DFT results

## monoclinic Pt3Ti7 (#12)
r²SCAN results
volume: 16 Å³ per atom

## trigonal RuTm3Zn2 (#164)
r²SCAN results
energy of formation: -0.5 eV per atom

## tetragonal PScTi (#129)
r²SCAN results
shear modulus: 80 GPa
Young's modulus: 198 GPa

## rhombohedral Ga4HgSb4Te (#160)
r²SCAN results
volume: 30 Å³ per atom

## cubic Ba6HfO8 (#225)
DD-r2SCANH with spin-orbit coupling results
excess of the least direct gap over the band gap by DD-r2SCANH: 0.00 eV

## ScBr3 (P63/mmc)
HSE results
calculated least direct gap: 3.24 eV
calculated band gap with spin-orbit coupling: 3.22 eV
experiment: ScBr3 (R-3): optical gap = 3.5 eV (p to d band edge, approximate, optical absorption)

## orthorhombic BaBi2Nb2O9 (#36)
r²SCAN results
energy of formation: -2.5 eV per atom

## rhombohedral Gd3InO6 (#148)
r²SCAN results
volume: 15 Å³ per atom

## tetragonal As4BeSn2Zn (#82), tin-site titanium (Ti(Sn))
r2SCAN, against HSE06's band edges results
defect's acceptor level, above the valence-band top: 0.80 eV
defect's deepest level, from the nearer band edge: 0.35 eV

## monoclinic B4GeNi10O20Sn (#11)
r2SCAN+U results
volume: 9 Å³ per atom

## Zn12Ge5SiO24 (P1), (02-1) surface
r²SCAN results
surface energy: 1.2 J/m²

## hexagonal InSSc2 (#194), (10-10) facet
RPBE results
adsorption energy of N by RPBE: -1.17 eV

## orthorhombic K3PS4 (#62)
r²SCAN results
net moment: 0.0 μB per atom

## trigonal Bi2CaMg2 (#156)
r²SCAN results
volume: 30 Å³ per atom
experiment: Bi2CaMg2 (P-3m1): volume = 29.76 Å³/atom (diffraction)

## tetragonal BaCu8Si4 (#140)
r²SCAN results
volume: 14 Å³ per atom

## rhombohedral Hf2NZr (#166)
r²SCAN results
mean surface energy of the equilibrium shape: 1.844 J/m²
flatness of the equilibrium shape: 1
elongation of the equilibrium shape: 1.07
sphericity of the equilibrium shape: 0.93
formation energy of a 5 nm particle: -0.708 eV per atom

## GdPtIn2 (Cmcm)
r²SCAN results
shear modulus: 40 GPa
Young's modulus: 106 GPa

## LaPd2Au4 (I4/mmm), (110) surface
the study of adsorption in HSE06 (starting from r2SCAN's structures) results
adsorption energy of OH by HSE06: -0.60 eV
adsorption energy of O by HSE06: 0.83 eV
adsorption energy of O less that of OH by HSE06: 1.43 eV

## triclinic Bi4Cu4O32SW7 (#1), (1 0 -1) facet
r²SCAN results
surface energy: 0.4 J/m²

## HfNb2C3 (P-3m1)
r²SCAN results
energy of formation: -0.8 eV per atom

## PdAu8Sc7S16 (C2/m)
r2SCANh results
energy of formation: -1.3 eV per atom

## monoclinic Ba2O4Ti (#14)
HSE results
calculated least direct gap: 5.88 eV
calculated band gap with spin-orbit coupling: 5.76 eV
density: 5.15 g/cm³
energy above competing phases: -41 meV/atom
experiment: density = 5.3 g/cm³ (pycnometric)

## orthorhombic C2SiV5 (#71), (0 1 2) facet
r²SCAN results
surface energy: 2.8 J/m²

## orthorhombic Au4Si4Sr3 (#71)
r²SCAN results
bulk modulus: 79 GPa